Calculated properties

Task: estimate the MACE-MPA-0+D3(BJ) (machine-learned potential) result for O_N (site 3 of 4) in monoclinic Sc5InN6 [No. 10] (substitution level 1/12).
Answer: ΔE_sub -3.0 eV

Experimentally, bulk ZnSnO3 (R-3) has a band gap of 3.7 eV (powder, optical absorption).
Task: estimate the HSE06@PBE result for a (100)-oriented surface of monoclinic ZnSnO3 (zinc metastannate) [No. 12] (t_film = 19.0 Å).
Answer: calculated direct band gap 2.285 eV

Task: estimate the HSE06@PBE result for orthorhombic MgCdHgTe3 [No. 44].
Answer: calculated Eg 1.3 eV

Q: What does PBEsol give for cubic CuRh2O4 [No. 227]?
A: The mass per unit volume is 7.284 g cm⁻³, the nearest-neighbor distance averaged over all atoms is 2.007 Å, the length of lattice vector a is 8.471 Å and the mean Cu–neighbor distance (4 nearest neighbors) is 1.998 Å.

Task: estimate the GFN1-xTB (tight binding) result for As_Ge (site 2 of 2) in rhombohedral CGe2Si5 [No. 160] (substitution level 1/8).
Answer: N(E) within ~0.4 eV of EF 0.170 states/eV per atom

Q: What does PBE give for a (11-20)-oriented surface of rhombohedral InGaPSb [No. 160] (t_film = 4.3 Å)?
A: The ionization energy is 5.2 eV.

Task: estimate the PBE result for a (11-20)-oriented surface of rhombohedral CsBrF6 (cesium hexafluorobromate) [No. 148] (t_film = 4.0 Å).
Answer: ionization energy 8.1 eV

Q: What does r2SCAN+D3(BJ) give for a two-dimensional structure of orthorhombic LaYO2I2 [No. 74] (N = 2 layers)?
A: The electron affinity χ is 2.6 eV.

Q: What does HSE06 give for v_Hg^0 in rhombohedral HgZnSSe [No. 160] (28-atom supercell) (remark: doubtful: the moment doesn't fit the electron count, so bands are partly filled on this k-mesh)?
A: The calculated maximum gap around the Fermi energy is 1.359 eV, the calculated ε(lowest unoccupied) − ε(highest occupied) is 0.000 eV, the total magnetic moment per cell is 1.25 μB and the largest local magnetic moment (spin contribution) is 0.224 μB.

Task: estimate the PBEsol result for Cl_O in rhombohedral CdZnO2 [No. 166] (25% Cl-doped).
Answer: N(E) within ~0.4 eV of EF 0.089 states/eV per atom

Task: estimate the PET-OMat-S (machine-learned potential) result for a neutral Zr vacancy (next to 6 Se) in Zr2Pt3S3Se7 [P3m1] (45-atom cell, from the pure elements) (remark: doubtful: it includes the strain energy of another functional's geometry).
Answer: formation energy E_f 6.7 eV

Q: What does WC give for GeSiN2S [Cm] (remark: doubtful: it includes the strain energy of another functional's geometry)?
A: The ΔEf is -0.5 eV atom⁻¹.

Task: estimate the PBEsol result for a (001)-oriented surface of orthorhombic TiO2 (titanium dioxide) [No. 62] (t_film = 18.0 Å).
Answer: nearest-neighbor distance averaged over all atoms 1.829 Å, geometric slab thickness excluding atomic radii 16.73 Å and shortest interatomic contact 1.769 Å

Task: estimate the PBE result for Bi substituting for Sn in SnP [P-3m1] (1 in 18).
Answer: N(E) within ~0.4 eV of EF 0.245 states/eV per atom

Task: estimate the PBEsol result for a (010)-oriented surface of orthorhombic Mg2Bi [No. 38] (t_film = 7.1 Å).
Answer: surface energy per unit area 0.5 J m⁻²

When Co (Fm-3m) is measured, the mean surface energy is 2.282 J/m² (high temperature, near melting point).
Task: estimate the SevenNet-l3i5 (machine-learned potential) result for a (111)-oriented surface of cubic Co (cobalt) [No. 225] (t_film = 6.1 Å).
Answer: surface energy per unit area 2.1 J m⁻²

Task: estimate the vdW-DF-C09 result for Sn_Al (site 2 of 2) in orthorhombic InAl2N3 [No. 36] (substitution level 1/8).
Answer: calculated maximum gap around the Fermi energy 1.047 eV and calculated ε(lowest unoccupied) − ε(highest occupied) 0.000 eV

Q: What does PET-OMat-S (machine-learned potential) give for a (100)-oriented surface of orthorhombic ruthenium diboride (t_film = 8.5 Å)?
A: The surface energy per unit area is 2.4 J m⁻².

Q: What does PBEsol give for a two-dimensional structure of Cr2BrCl5?
A: The largest local magnetic moment (spin contribution) is 2.639 μB.

Q: What does PBEsol+D3 give for the (100) surface of Mg2SnO4 [Pbam] (5.2 Å film) (remark: doubtful: it includes the strain energy of another functional's geometry)?
A: The surface energy per unit area is 1.9 J m⁻².

Q: What does MACE-MPA-0 (machine-learned potential) give for Pb_Ga in rhombohedral GaAlO3 [No. 148] (substitution level 1/8)?
A: The ΔE_sub is 4.1 eV.

Q: What does r2SCAN+rVV10 give for a sheet of Janus SnSSe [P3m1] (5 layers)?
A: The conduction-band effective mass is 0.35 m0.

Task: estimate the PBEsol result for a two-dimensional structure of Ga2SeS.
Answer: length of lattice vector a 3.669 Å and vertical height h between the lowest and highest atoms 4.728 Å

Q: What does r²SCAN give for GdCo2Ni3 [Cmmm] (remark: not the ground state)?
A: The magnetic moment per atom is 1.9 μB per atom.

Task: estimate the PBE+D2 result for a (100)-oriented surface of B27 titanium monosilicide (t_film = 9.7 Å) (remark: doubtful: it includes the strain energy of another functional's geometry).
Answer: surface energy per unit area 2.8 J m⁻²

Task: estimate the vdW-DF-C09 result for the (100) surface of Ni2GaBi [Pmn21] (4.0 Å film) (remark: doubtful).
Answer: N(E) within ~0.2 eV of EF 0.725 states/eV per atom

When C (Fd-3m) is measured, the band gap is 5.45 eV (diamond, 298 K).
Q: What does HSE06 give for diamond (carbon)?
A: The calculated maximum gap around the Fermi energy is 5.365 eV and the calculated ε(lowest unoccupied) − ε(highest occupied) is 5.365 eV.

Q: What does PBEsol give for a (11-20)-oriented surface of trigonal RuCo3Ni2 [No. 156] (t_film = 7.6 Å)?
A: The calculated Eg is 0.0 eV.

Q: What does MACE-MPA-0 (machine-learned potential) give for LaY7O8H8 [P4mm]?
A: The G_Hill is 66.71 GPa, the VRH-averaged elastic modulus E is 167.1 GPa, the highest zone-center phonon frequency of the computed cell is 1128 1/cm, the ΔE_mix vs. P4/nmm LaOH and P4/nmm YOH is 6.525 meV atom⁻¹, the Poisson's ratio (Voigt–Reuss–Hill average) is 0.253 and the polycrystalline P-wave velocity is 6.474 km/s.

Task: estimate the PBEsol result for the (100) surface of Lu2Pd2In [P4/mbm] (11.4 Å film).
Answer: surface energy per unit area 1.5 J m⁻²

Q: What does rSCAN give for trigonal Sn2Ge3Si3 [No. 156]?
A: The calculated ε(lowest unoccupied) − ε(highest occupied) is 0.000 eV.

Q: What does PBE give for the (11-20) surface of MgBeO2 [P3m1] (4.5 Å film)?
A: The ionization energy is 5.4 eV.